Simulation summary

formula & symmetry & case & functional & remark & result & experimental value \\
\hline
SnSi3Ge4 & Amm2 & +2.4% biaxial strain parallel to (001) & PET-OMAD-S (machine-learned potential) & - & average volume per atom 23.4 Å³ per atom & - \\
AlGa3As4 & Amm2 & at 8 GPa & PET-OMat-S (machine-learned potential) & without LO-TO splitting & top zone-centre optical mode 394 cm^-1 & - \\
K2TaNbO6 & P4/mmm & - & PBE & - & theoretical energy band gap 1.65 eV & KTa0.5Nb0.5O3 (alloy): band gap = 3.6 eV \\
CdZn3S4 & P3m1 & - & GW (G0W0@PBE) & - & theoretical energy band gap 2.70 eV & Cd0.25Zn0.75S (alloy, P63mc): band gap = 3.2 eV (film, optical absorption) \\
BN & - & free-standing 2D crystal, in-plane ε_xx = ε_yy = +1.5% & PBE & - & strain energy E_s 12.19 meV/atom; average in-plane stress σ_2D (+ tensile, − compressive) 4.961 N/m & - \\
Si3CGe2 & Cm & - & r2SCAN & - & E_form 0.23 eV per atom & - \\
orthorhombic NiGe & Pnma & -3.6% biaxial strain in the (001) plane, other dimensions held & PBE & - & density of electronic states g(E) within roughly 0.2 eV on either side of the Fermi level 0.331 states/eV per atom; strain energy E_s 38.66 meV/atom; half-trace of the in-plane stress tensor (compression negative) -13.65 GPa & - \\
VGaMg2P4 & I-4 & - & PET-OMAD-S (machine-learned potential) & without LO-TO splitting & top zone-centre optical mode 421 cm^-1 & - \\